First-principles data

SevenNet-l3i5 (machine-learned potential) gives CuIn2Sn2 (C2/c) a volume per atom of 24.3 Å³ per atom.

MEAM (force field) gives dhcp aluminum (P63/mmc) (under biaxial strain of +1% in the (0001) plane) a minimum optical phonon frequency ω_min at the Γ point (imaginary modes negative) of 95.06 cm^-1.

MACE-MPA-0 (machine-learned potential) predicts that C2NbSiTa2 (I4mm) has a minimum optical phonon frequency ω_min at the Γ point (imaginary modes negative) of 72.59 cm^-1.

LDA predicts that rhombohedral BiAlO3 (R3c) (-0.75% biaxial strain in the (0001) plane) has an electron effective mass of 0.36 m_0.

r2SCAN gives BiCrPbSe6Sr (F-43m) an electronic density of states near the Fermi level (within about 0.2 eV) of 0.695 states/eV per atom, a spin polarisation near the Fermi level of 22.25 % and a largest local magnetic moment (spin contribution) of 2.902 Bohr magnetons.

PBEsol gives GeSi5W10 (Fmm2) a unit-cell edge length a of 4.939 Å, a b-axis length of 13.60 Å, a c-axis lattice parameter of 13.65 Å, a crystallographic density D_x of 14.86 g cm⁻³, a mean nearest-neighbour distance of 2.509 Å and a minimum first-shell coordination distance d_min of Si of 2.470 Å.

PBE gives Mo2SSe3 (P-3m1) (remark: doubtful: it includes the strain energy of another functional's geometry) a formation energy per atom of -0.70 eV/atom.

r2SCAN+D3(BJ) gives MoSTe (R3m) a crystallographic density D_x of 6.719 g cm⁻³, a mean nearest-neighbour distance of 2.519 Å, a unit-cell edge length a of 3.350 Å, a c-axis lattice parameter of 19.50 Å and a mean Mo-site bond distance (CN = 3) of 2.424 Å.

MACE-MPA-0 (machine-learned potential) predicts that pyrite-type NiS2 (Pa-3) has a volume per atom of 14.7 Å³ per atom. In the lab, it shows a volume of 15.24 Å³/atom (135 K, diffraction).

MACE-MPA-0 (machine-learned potential) gives H6LaO6Y (P-6) a volume per atom of 9.7 Å³ per atom.

PBEsol gives Al2GaP3 (P3m1) an electron effective mass of 0.34 m_0.

PET-OMAD-S (machine-learned potential) gives AlAsPSb (Pmm2) a Voigt–Reuss–Hill shear modulus of 30.36 GPa, a Young's modulus (Voigt–Reuss–Hill average) of 76.33 GPa, a Poisson's ratio (Voigt–Reuss–Hill average) of 0.257, a polycrystalline longitudinal elastic wave velocity v_l of 4.335 km/s, a polycrystalline shear wave velocity of 2.478 km/s and a Debye temperature (elastic) of 295.4 K.

optB88-vdW gives tantalum pentachloride (P21/c) a volume per atom of 27.4 Å³ per atom. When TaCl5 (C2/m) is measured, the volume is 26.38 Å³/atom (193 K, diffraction).

PW91 predicts that zircon-type hafnium silicate has a volume per atom of 11.0 Å³ per atom. In experiments on it, the volume is 10.73 Å³/atom (diffraction).

PBEsol predicts that Y4Ti3SnO14 (R-3m) (+4.5% shear strain between [1-100] and [11-20]) has a calculated electronic band gap of 2.87 eV.

PBE gives CrN3TiZr (Imm2) (under biaxial strain of -1% in the (001) plane) a volume per atom of 10.2 Å³ per atom.

PBE predicts that copper chromium disulfide (R-3m) has a largest local magnetic moment (spin contribution) of 2.611 Bohr magnetons. In the lab, CuCrS2 (R3m) shows an ordered moment of 2.37 μB (for Cr, by neutron diffraction).

MACE-MPA-0 (machine-learned potential) predicts that TaMoPt4Si6 (Pm) (+0.8% uniaxial strain along [001]) has an energy relative to the unstrained structure of 0.669 meV/atom and a uniaxial stress (+ tensile, − compressive) of 1.796 GPa.

LDA predicts that Na6Cr2O8BrCl (P4mm) has a crystallographic density D_x of 2.962 g cm⁻³, a mean nearest-neighbour distance of 2.001 Å, a unit-cell edge length a of 7.243 Å, a c-axis lattice parameter of 5.187 Å and a mean Na-site bond distance (CN = 6) of 2.498 Å.

PBE gives O6Pb2SnZr (Fm-3m) an electron effective mass of 0.29 m_0.

SevenNet-0 (machine-learned potential) predicts that LiORbS (P3m1) has a formation energy per atom of -0.94 eV/atom.

PBEsol predicts that wurtzite cadmium selenide has a volume per atom of 28.3 Å³ per atom. Measurements on CdSe (P63mc) find a volume of 28.05 Å³/atom (diffraction).

PBEsol predicts that AlInN6Sc4 (Pm) has a mean Al-site bond distance (CN = 6) of 2.159 Å.

LDA gives rock-salt GaN (Fm-3m) (+1.6% uniaxial strain along [111]) an energy relative to the unstrained structure of 3.787 meV/atom and a uniaxial stress (+ tensile, − compressive) of 8.298 GPa.

LDA gives Pb3S8Si (R-3m) a volume per atom of 23.2 Å³ per atom.

PBEsol gives B2 CdSc an electronic density of states near the Fermi level (within about 0.2 eV) of 1.047 states/eV per atom, an average electron speed at the Fermi level of 3.330 10⁵ m/s, a Voigt–Reuss–Hill shear modulus of 36.51 GPa, a Young's modulus (Voigt–Reuss–Hill average) of 94.69 GPa, a C11 of 98.19 GPa and a C12 of 67.41 GPa.

r2SCAN gives a sheet of Ga2Sb4Te9 a calculated minimum vertical band gap of 0.594 eV.

PBE gives Be3CaO4 (I-42m) a C33 of 132.5 GPa, a C44 of 84.51 GPa, a Poisson's ratio (Voigt–Reuss–Hill average) of 0.328, a polycrystalline longitudinal elastic wave velocity v_l of 8.519 km/s, a polycrystalline shear wave velocity of 4.310 km/s and a Debye temperature (elastic) of 693.3 K.

r2SCAN predicts that Cs3As5O9 (P31m) has a formation energy per atom of -1.55 eV/atom.

HSEsol gives cesium tin(IV) iodide (Fm-3m) a calculated minimum vertical band gap of 0.627 eV.

GFN1-xTB (tight binding) gives titanium nitride (under biaxial strain of +2.4% in the (001) plane) an energy relative to the unstrained structure of 13.19 meV/atom and a direction-averaged in-plane stress σ_ip (positive for tension) of 8.114 GPa.

SevenNet-0 (machine-learned potential) gives Cu2MgS2Se (P3m1) an incompressibility of 63 GPa.